Computed values

compound & symmetry & system & measured & functional & remark & result \\
\hline
VSnS$_4$ & P3m1, No. 156 & - & - & r2SCAN & - & largest local spin magnetic moment μ$_{spin}$ 1.175 Bohr magnetons \\
NbSeTe & - & two-dimensional (2D) nanosheet & - & PBEsol & - & cell parameter a 3.458 Å; unit-cell edge length b 6.114 Å; mean nearest-neighbor separation 2.638 Å; vertical distance between the top and bottom atoms 3.883 Å; distance from niobium to the closest atom in its first coordination shell 2.564 Å; maximum distance from Nb to its first-shell neighbors 2.808 Å \\
LiB & P6$_3$/mmc, No. 194 & - & - & r2SCAN & - & calculated E$_{gap}$ 0.0 eV \\
Hf$_3$SnS$_8$ & - & two-dimensional (2D) nanosheet & - & GLLB-SC & - & calculated E$_{gap}$ 0.9 eV \\
Co & Fm-3m, No. 225 & under 10 GPa & Co (Fm-3m) at ambient pressure: volume 11.13 Å³/atom (diffraction) & PBEsol & - & V/N 10 Å³ per atom \\
ordered Ta$_{0.5}$Nb$_{0.5}$NiAl$_2$ & Cm, No. 8 & under 10 GPa & - & WC & - & density of states within about 0.2 eV of the Fermi energy 0.745 states/eV per atom \\
TaZr2Si3C6 & P3m1 & - & - & PBEsol & - & formation energy from the elements 0.0 eV/atom \\
CsBa$_2$PI$_2$ & P-6m2, No. 187 & lattice fixed to that of CsBa$_2$PBr$_2$ & - & PBEsol+D3(BJ) & - & CBM effective mass 0.46 m₀ \\
Cu$_2$SnS$_3$ & Cc, No. 9 & -3% (001) biaxial strain, out-of-plane dimension fixed & - & PW91 & - & strain energy 19.94 meV/atom; mean in-plane stress σ$_∥$ (positive = tensile) -5.444 GPa \\
stannite-type Cu$_2$CdSnSe$_4$ & - & - & volume 24.26 Å³/atom (diffraction) & MACE-MPA-0 (machine-learned potential) & - & V/N 25 Å³ per atom \\
ordered GaTe$_{0.25}$Se$_{0.75}$ & P3m1, No. 156 & uniaxial [1-100] strain of +1.5% & - & PBE+D3(BJ) & - & avg. transverse strain ε$_T$ -0.369 % \\
ordered HfTe$_{1.5}$S$_{1.5}$ & - & two-dimensional (2D) nanosheet, +1% in-plane biaxial strain & - & r2SCAN & doubtful & ionization potential 4.7 eV \\